Computed values

YMg2NbO6 in No. 146 was studied in DFT (r2SCAN), where its volume equals 11.6 Å³ per atom.

Within DFT (r2SCAN), NiPdBi2 in No. 164 is found to have a bulk modulus of 100 GPa.

MnAg7O2 in No. 166 was studied in DFT (r2SCAN), where its energy of formation equals -0.57 eV per atom.

Within hybrid DFT (HSE06), LiRuF4 in No. 65 is found to have a calculated least direct gap of 2.81 eV.

Within DFT (r2SCAN), Sr3Yb2F10 in No. 139 is found to have an energy of formation of -4.15 eV per atom.

Te in No. 164 was studied in r2SCAN+rVV10, where its calculated least direct gap equals 0.22 eV. Measurements on Te (P3121) find a band gap of 0.34 eV (direct).

PrAu5Zn in No. 131 was studied in DFT (r2SCAN), where its energy of formation equals -0.49 eV per atom.

YSiF7 in No. 4 was studied in an optimally tuned hybrid (PBE-based), where its tuned share of exact exchange at short range equals 43.7 % and its spread of the Wannier function that it's tuned on equals 0.66 Å².

LiAgTa2O6 in No. 139 was studied in DFT (r2SCAN), where its calculated band gap equals 1.91 eV.

Within DFT (r2SCAN), PbSnAs2 in No. 156 is found to have a density of 6.57 g/cm³, an energy above competing phases of 12 meV/atom, a cohesive energy of 3.02 eV/atom and a states at Fermi level of 0.02 per eV per atom.

Within DFT-PBE, LaRhB in No. 194 is found to have a volume of 18.1 Å³ per atom.

Nd3TmO6 in No. 156 was studied in hybrid DFT (HSE06) (remark: 4f levels left out), where its calculated least direct gap equals 5.75 eV.

Within DFT (r2SCAN), Na3BN2 in No. 136 is found to have an energy of formation of -0.62 eV per atom.

Within hybrid DFT (HSE06), LiSiB in F-43m is found to have a calculated band gap of 0.68 eV.

Li3RuCu3 in No. 147 was studied in DFT (r2SCAN) (remark: the magnetic order is undecided), where its largest atomic moment equals 0.43 μB, its magnetisation equals 0.00 T, its size of the spin polarisation at Fermi level equals 0.0 % and its lead of parallel spins over the best other order equals -1 meV per magnetic atom.

SrCrP in No. 129 was studied in r2SCAN+rVV10, where its energy of formation equals -0.79 eV per atom.

Within DFT (r2SCAN), Tl4CdO3 in No. 156 is found to have a net moment of 0.00 μB per atom.

Within DFT (r2SCAN), Be2AlCN in Pnma is found to have a density of 2.82 g/cm³, an energy above competing phases of 135 meV/atom and a cohesive energy of 5.41 eV/atom.

Within DFT (r2SCAN), Nb5Au7 in No. 187 is found to have an energy of formation of -0.11 eV per atom.

VO2 in No. 38 was studied in r2SCAN+U, where its largest atomic moment equals 0.85 μB, its magnetisation equals 0.39 T and its lead of parallel spins over the best other order equals 10.4 meV per magnetic atom.

Within DFT (r2SCAN), Li3PS4 in Pnma is found to have a volume of 20.2 Å³ per atom.

Within DFT (r2SCAN), Cr2Be3Ga in No. 166 (nonmagnetic calculation) is found to have a volume of 9.8 Å³ per atom.

CuC6N2H8Cl in No. 15 was studied in r2SCAN+rVV10, where its step in the vacuum level across a free layer equals 0.00 eV.

defect stannite ZnGa2Se4 in I-42m was studied in HSEsol, where its calculated band gap equals 2.07 eV. Experimentally, it has a band gap of 2.44 eV (defective stannite, single crystal, 0 K, temperature-dependent optical absorption).